Simulation summary

Formula & Symmetry & Case & Theory & Remark & Result & measured \\
\hline
Co$_3$CuPd$_2$Se$_8$ & R3m & - & r²SCAN & - & electronic density of states near the Fermi level (within about 0.4 eV) 0.417 states/eV per atom & - \\
Ag$_8$Ti$_5$V & Cmmm & - & r²SCAN & not the ground state; doubtful & density 8.108 g/cm³; mean nearest-neighbor separation 2.788 Å; a-axis length 4.666 Å; unit-cell edge length b 21.66 Å; lattice parameter c 4.673 Å; mean bond length at the Ti site for 14-fold coordination 2.992 Å & - \\
AlIn$_2$La$_6$ (10-10) surface & P-62m & 21.9-Å-thick slab & HSE06 & - & electronic density of states near the Fermi level (within about 0.2 eV) 1.142 states/eV per atom & - \\
AlAuCaMg (001) surface & C2/m & 15.1-Å-thick slab & MACE-MPA-0 (machine-learned potential) & - & γ$_{surf}$ 0.82 J m⁻² & - \\
Ga$_7$Te$_{10}$ & R32 & - & r²SCAN & doubtful: it includes the strain energy of another functional's geometry & E$_f$ -0.40 eV per atom & formation enthalpy -958 kJ/mol (relying on a tabulated enthalpy of Ga₂Te₃, at 298 K, by the electromotive force method) \\
U2N2Te (101) surface & I4/mmm, #139 & 11.0 Å film & mBEEF & - & electronic density of states near the Fermi level (within about 0.2 eV) 0.892 states/eV per atom; spin polarisation of the electronic states near the Fermi level 100 %; maximum atom-resolved spin moment 2.047 μB & - \\
AlPdPt$_2$Ti$_3$Zn$_2$ & Amm2 & - & MACE-MPA-0 (machine-learned potential) & without LO-TO splitting & highest-frequency Γ mode without LO–TO splitting 322 1/cm & - \\
HfSe$_2$TaTe$_2$ & Cm & ultrathin sheet, 3-layer & LDA & - & electronic density of states near the Fermi level (within about 0.2 eV) 0.452 states/eV per atom & - \\
C15 Co$_2$Ti & - & Mo$_{\mathrm{Co}}$ center, 1 out of 16 & r²SCAN & - & electronic density of states near the Fermi level (within about 0.4 eV) 1.286 states/eV per atom & - \\
BiMg$_8$ & I4/mmm & neutral V$_{\mathrm{Bi}}$ center, Mg-rich limit, 72-atom supercell & SCAN & doubtful: it includes the strain energy of another functional's geometry & ΔE$_f$ 1.34 eV & - \\
CdSiSb2 & I-42d & (110) surface, 4.5 Å film & HSE06 & - & ionization potential 5.34 eV & - \\
Ga$_2$Ir (10-10) surface & P-62m & 18.4-Å-thick slab & r²SCAN & - & electronic density of states near the Fermi level (within about 0.2 eV) 0.337 states/eV per atom & - \\
Pd$_2$SbSr (010) surface & Pnma & 10.6-Å-thick slab & HSE06 & doubtful: it includes the strain energy of another functional's geometry & γ$_{surf}$ 0.93 J m⁻² & - \\
ordered Mg0.5Zn0.5Sc2O4 & R3m, #160 & B substituting for Zn, 1 in 4 & PBEsol & - & energy of substitution 1.43 eV & - \\
I$_6$Mg$_2$V & P-31m & - & r²SCAN+D3(BJ) & doubtful & hole effective mass (harmonic mean over directions) 2.271 m0 & - \\
ordered ScRu$_2$Ga$_{0.5}$Al$_{0.5}$ & P4/mmm & neutral Ga$_{\mathrm{Al}}$ center, 32-atom supercell, referenced to the pure elements & HSE06 & doubtful: it includes the strain energy of another functional's geometry & ΔE$_f$ 0.55 eV & - \\
AuCrF$_6$ & R-3 & - & r²SCAN & - & maximum atom-resolved spin moment 2.243 μB & - \\
CN$_2$NbTa$_2$ & Cm & neutral V$_{\mathrm{Ta}}$ center (site 3 of 4), 36-atom simulation cell & HSE06 & - & electronic density of states near the Fermi level (within about 0.4 eV) 0.327 states/eV per atom & - \\
I$_6$Li$_2$Pd & - & K$_{\mathrm{Li}}$ center in a sheet, 1 out of 8 & r²SCAN+rVV10 & - & EA 5.52 eV & - \\
Se$_{10}$Sn$_3$Zr$_2$ & C2/m & ultrathin sheet, 2-layer & HSE12s & - & EA 5.23 eV & - \\
Co$_3$IrNi$_2$ (11-20) surface & P3m1 & 3.8-Å-thick slab & LDA & - & work function Φ 4.66 eV & - \\
ScNi4Cu & F-43m & - & LDA & - & electronic density of states near the Fermi level (within about 0.4 eV) 0.975 states/eV per atom & - \\
Bi$_2$Co$_2$ScTa (100) surface & Pmn2$_1$ & 8.6-Å-thick slab & HLE16 & - & EA 4.24 eV & - \\
AgIn$_{12}$Mg$_3$ & P4/mmm & neutral N$_{\mathrm{i}}$ center, 32-atom supercell, referenced to the pure elements & PET-OMAD-S (machine-learned potential) & - & ΔE$_f$ 0.47 eV & - \\
Mg4Al3GaS10 & Cm & - & r²SCAN+D3(BJ) & - & mean atomic volume 19.6 Å^3/atom & - \\
KTl2TaSe4 & I-42m & - & mBEEF & - & calculated maximum gap around the Fermi energy 2.515 eV; calculated energy of the lowest unoccupied state relative to the highest occupied state 2.515 eV & - \\
B$_2$Ru & Pmmn & - & WC & - & electronic density of states near the Fermi level (within about 0.2 eV) 0.214 states/eV per atom & - \\
Cd3Zn3S2Se4 & Pm & - & r²SCAN & - & mean bond length at the Se site for 4-fold coordination 2.560 Å & - \\
NOP & I2$_1$2$_1$2$_1$ & - & HSE06 & - & a-axis length 4.490 Å; unit-cell edge length b 4.820 Å; lattice parameter c 7.020 Å & - \\
Ga3NP2 & I-4m2 & - & r²SCAN & - & mean atomic volume 17.0 Å^3/atom & - \\
AuPdPt$_4$ & P4/mmm & - & vdW-DF2 & - & calculated band gap 0.00 eV & - \\
CdMg$_2$S$_3$ (010) surface & Fdd2 & 18.1-Å-thick slab & r²SCAN+SOC & - & calculated smallest valence-to-conduction band gap at the same k-point 3.133 eV & - \\